Computed values

compound, symmetry, case, measured, method, remark, calculated smallest direct gap [eV]
perovskite potassium magnesium trifluoride, -, -, -, HSE06@PBE, -, 9.834
titania, No. 62, -, "TiO2 (anatase, I41/amd): smallest direct gap 3.5 eV", HSEsol, -, 4.854
Ba1 O8 Pb1 W2, No. 82, -, -, DFT (LDA), -, 3.715
Cd2PCl, -, "sheet, +2.4% uniaxial strain in its plane, at right angles to a shortest lattice vector, other dimensions held", -, WC, doubtful: the gap is so narrow that the bands may be crossed or inverted, 0.027
Nb1 O8 Ta1 Y2, No. 21, under 1.5 GPa pressure, -, HSE06@PBE, -, 4.034
Ga4PAs3, P3m1, at 1.5 GPa, "Ga4PAs3 (alloy, F-43m): band gap 1.72 eV (film, photoluminescence)", HSE06@PBE, -, 1.334
Al1 Ga1 In2 Sb4, No. 160, biaxially strained by +3% in the (0001) plane, -, LAK, doubtful: the gap is so narrow that the bands may be crossed or inverted, 0.293
In2AlP2As, Cm, -2% uniaxial strain along [010], -, DFT-PBEsol, -, 0.787
Al2 Bi1 O6 Sc1, No. 164, -, -, rSCAN, -, 2.937
SnO2, P42/mnm, on the lattice of TiO2, "unstrained SnO2 (rutile, P42/mnm): band gap 3.7 eV (0 K)", DFT-HSE06, -, 4.499
K4SnO4, P-1, -0.5% biaxial strain in the (001) plane, -, HSE06@PBE, -, 4.160
Al1 B3 N4, No. 44, under 3 GPa pressure, -, GFN1-xTB (tight binding), -, 1.284
spinel magnesium gallium oxide, No. 227, biaxially strained by +3% in the (001) plane, -, PBE0@PBE, -, 5.728
Al2 Ba1 O6 Sn1, No. 155, under 5 GPa pressure, -, LAK, -, 0.981
zirconium orthosilicate, No. 13, under 3 GPa pressure, -, r2SCAN+SOC, -, 4.372
C1 F5 Y3, No. 189, -, -, HSE06@PBE, -, 2.302
Ag1 Cs1 O1, No. 139, -, -, RPBE, -, 1.569
lutetium orthotantalate, No. 7, -, -, DFT-HSE06, -, 5.321
Al1 H4 Tl1, No. 140, biaxially strained by +3% in the (001) plane, -, GLLB-SC, -, 1.554
cubic CsPbBr3, Pm-3m, at 3 GPa, -, GW (G0W0@PBE), -, 1.848
Al2 Ga3 In1 N6, No. 8, biaxially strained by +0.75% in the (001) plane, -, HSE06@PBE, -, 2.772
Bi2 Sb2 Se3 Te3, -, nanosheet, -, DFT-PBEsol, -, 0.756
Cd1 Hg1 S3 Zn1, No. 156, -, -, DFT-HSE06, -, 1.607
In8Te3Se3S2, P3m1, +3% shear strain between [1-100] and [0001], -, PBEsol+D3, doubtful: the gap is so narrow that the bands may be crossed or inverted, 0.016